Simulation summary

| Crystal | Space group | System | Functional | Remark | Result | measured |
|---|---|---|---|---|---|---|
| Zn2Cd2SiGeS8 | C2/m | antimony atom occupying a germanium lattice site, 1/4 substitution | r²SCAN | doubtful: it includes the strain energy of another functional's geometry | ΔE_sub 0.20 eV | - |
| Ti2CO(11-20) | R-3m | slab thickness = 7.5 Å | PBEsol | - | DOS within ~0.2 eV of EF 0.472 states/eV per atom | - |
| Mo5Se7Te3 | Cm | sheet, 1 layer | PBE+D3(BJ) | - | cleaving energy 0.56 J/m2 | - |
| GaS | R-3m | free-standing 2D crystal, 1-layer slab | LDA | - | ionization energy 6.44 eV | GaS (P63/mmc): ionisation energy = 6.5 eV (ultraviolet photoemission in ultrahigh vacuum) |
| SrB6 | Pm-3m | - | PET-OMat-S (machine-learned potential) | - | ΔHf -0.44 eV/atom | formation enthalpy = -50.4 kcal/mol (298 K) |
| SnRuSr2O6 | I4/m | - | TPSS | not the ground state | DOS within ~0.4 eV of EF 0.299 states/eV per atom; spin polarization around the Fermi energy -89.88 %; largest local spin magnetic moment μ_spin 1.431 Bohr magnetons | - |
| PtPdTe4O10 | P-1 | free-standing 2D crystal, 2 layers thick | rVV10 | - | electron effective mass m* 1.01 m_e | - |
| SnSi4C5 | P3m1 | nitrogen atom occupying a carbon lattice site (site 1 of 5), 1/20 substitution | PBEsol | - | cell parameter a 3.176 Å; unit-cell edge length c 13.05 Å; average distance from the impurity site to the 3 nearest atoms 1.952 Å; change in average atomic volume -0.225 % | - |
| CuNa5Sb2 | R-3m | - | SevenNet-0 (machine-learned potential) | - | C44 0.35 GPa; largest normal-mode wavenumber at the simulation cell's Brillouin-zone center 244.6 cm^-1; Hill-averaged Poisson ratio 0.424 | - |
| NbTaLi2O6 | R3 | - | PBE | - | mass per unit volume 5.868 g/cm3; average distance from each atom to its closest neighbor 1.938 Å; cell parameter a 5.190 Å; unit-cell edge length c 13.96 Å; average distance from Nb to its 3 nearest neighbors 1.900 Å; average distance from Ta to its 3 nearest neighbors 1.907 Å | - |
| BaSrZnAs2 | P3m1 | (11-20) surface, 4.4 Å film | LDA | doubtful: it includes the strain energy of another functional's geometry | surface energy σ 0.75 J/m2 | - |
| NbTaO5 | Pmc2_1 | neutral vacancy on the oxygen sublattice (next to 1 Nb and 1 Ta), supercell of 28 atoms | PBEsol | - | average outward displacement of the defect's nearest neighbors 0.127 Å; maximum displacement of a host atom from its unrelaxed position 0.159 Å | - |
| Sn2GeSiO8 | Pm | - | TASK | - | calculated energy gap 3.11 eV | - |
| Sc3CoC4 | Immm | (100) surface, 8.5 Å film | r²SCAN | - | DOS within ~0.2 eV of EF 0.532 states/eV per atom | - |
| HgCd3S2Se2 | Pmm2 | iodine atom occupying a selenium lattice site (next to 2 Cd and 2 Hg), 1/8 substitution | LDA | doubtful: it includes the strain energy of another functional's geometry | ΔE_sub 0.27 eV | - |
| Sb2Te3 | R-3m | free-standing 2D crystal, 2 layers thick | HSE06 | - | calculated direct band gap 0.612 eV | - |
| TaCs3O8 | I-42m | - | r²SCAN | - | atomic volume 19.1 Å³ per atom | - |
| Si7Ge | P-43m | neutral germanium on the silicon site (next to 1 Ge and 3 Si), supercell of 32 atoms | r²SCAN | - | average outward displacement of the defect's nearest neighbors 0.036 Å; maximum displacement of a host atom from its unrelaxed position 0.036 Å | - |
| Sn2SiGe | Imm2 | - | PET-OMat-S (machine-learned potential) | - | Hill-averaged shear modulus GH 31.49 GPa; VRH-averaged elastic modulus E 77.93 GPa; largest normal-mode wavenumber at the simulation cell's Brillouin-zone center 339.4 cm^-1; mixing energy relative to SnGe and SnSi in the Imm2 structure 1.987 meV atom⁻¹; Hill-averaged Poisson ratio 0.238; Vickers hardness predicted by an empirical model 4.754 GPa | - |
| ScSb3Se2Te4 | - | neutral Te-on-Se antisite (3-fold site) in a sheet, 20-atom cell, from the pure elements | PBEsol | doubtful: it includes the strain energy of another functional's geometry | energy of formation 0.52 eV | - |
| scheelite-type MoPbO4(001) | - | slab thickness = 9.2 Å | HSE06@PBE | - | calculated direct band gap 4.178 eV | - |
| MoO3-II | P2_1/m | - | r²SCAN+rVV10 | - | atomic volume 12.3 Å³ per atom | MoO3 (Pnma): volume = 12.69 Å³/atom (diffraction) |
| MoHfS4 | Pm | free-standing 2D crystal, 2 layers thick | LDA | - | electron work function 6.40 eV | - |
| wurtzite AlP(11-20) | P6_3mc | slab thickness = 9.6 Å | HSE06@PBE | - | ionization energy 6.27 eV | - |